First-principles data

Task: estimate the PET-OMat-S (machine-learned potential) result for Sc₃Co₂PdAg₃Zn₃ (space group Imm2, No. 44).
Answer: volume 16.2 Å³/atom

Task: estimate the DFT (PBEsol) result for Rb₂CrF₄ (space group I4/mmm, No. 139).
Answer: volume 17.2 Å³/atom

Q: What does MACE-MPA-0 (machine-learned potential) give for ZrMoCN (space group P6̄, No. 174)?
A: The volume is 11.9 Å³/atom.

Task: estimate the WC result for Li₂IrSb (space group F4̄3m, No. 216).
Answer: volume 15.0 Å³/atom

Task: estimate the mBEEF result for In₂Al₂P₃As (space group P4̄m2, No. 115) (+3% uniaxial strain parallel to [110]).
Answer: volume 23.8 Å³/atom

Q: What does r2SCAN meta-GGA give for MgHfIrAl (space group F-43m)?
A: The volume is 16.7 Å³/atom.

Task: estimate the vdW-DF3-opt1 result for Ta4Ni3 (space group P6/mmm).
Answer: volume 14.4 Å³/atom

Q: What does r2SCAN meta-GGA give for ordered BeS₀.₅Se₀.₅ (space group I4̄2d, No. 122) (pressure: 16 GPa)?
A: The volume is 13.7 Å³/atom.

Task: estimate the DFT (PBEsol) result for TiHfTaGe₆ (space group P2, No. 3) (pressure: 3 GPa).
Answer: volume 15.8 Å³/atom

Task: estimate the DFT (PBEsol) result for BaSrIn₂N₂ (space group Imma, No. 74).
Answer: volume 21.7 Å³/atom

Q: What does DFT (PBEsol) give for Rb₂HgSe₂ (space group I4/mmm, No. 139)?
A: The volume is 41.2 Å³/atom.

Task: estimate the DFT (PBEsol) result for Te₂SeSO₈ (space group Cm, No. 8).
Answer: volume 15.2 Å³/atom

Q: What does PET-OMAD-S (machine-learned potential) give for BaCu2S2 (space group I41/amd)?
A: The volume is 24.1 Å³/atom.
Measurements on BaCu2S2 (Pnma) find a volume of 19.51 Å³/atom (diffraction).

Q: What does r2SCAN meta-GGA give for ordered AlAs₀.₄Sb₀.₆ (space group I4̄m2, No. 119) (biaxially strained by -1% in the (001) plane)?
A: The volume is 26.5 Å³/atom.

Task: estimate the r2SCAN meta-GGA result for EuLaPd₂Sb₂ (space group P3̄m1, No. 164).
Answer: volume 25.6 Å³/atom

Q: What does HSE06 hybrid DFT give for In₄N₂PAs (space group Cm, No. 8)?
A: The volume is 20.8 Å³/atom.